Simulation summary

rock-salt GaN; LDA; shear modulus (Hill average) 165.2 GPa; Young's modulus (Hill average) 406.1 GPa; elastic constant C11 387.9 GPa; elastic constant C12 180.9 GPa; elastic constant C44 226.0 GPa; vs experiment: GaN (P63mc): shear modulus = 123 GPa (isotropic average of measured elastic constants), Young's modulus = 295 GPa (nanoindentation)
GaAl5P5As (Cm); PET-OMat-S (machine-learned potential); shear modulus (Hill average) 45.90 GPa; Young's modulus (Hill average) 115.3 GPa; Poisson's ratio (Hill average) 0.256; Vickers hardness (empirical estimate) 6.930 GPa; longitudinal speed of sound in a polycrystal 7.038 km/s; transverse speed of sound in a polycrystal 4.032 km/s
CoPt3Si8 (Cmmm); PET-OMat-S (machine-learned potential); shear modulus (Hill average) 19.36 GPa; Young's modulus (Hill average) 55.72 GPa; Poisson's ratio (Hill average) 0.439; longitudinal speed of sound in a polycrystal 4.774 km/s; transverse speed of sound in a polycrystal 1.575 km/s; elastic Debye temperature 214.4 K
YPd3P (I4mm); PET-OMAD-S (machine-learned potential); shear modulus (Hill average) 43.91 GPa; Young's modulus (Hill average) 119.5 GPa; elastic constant C11 183.8 GPa; elastic constant C12 117.8 GPa; elastic constant C13 114.9 GPa; elastic constant C33 228.1 GPa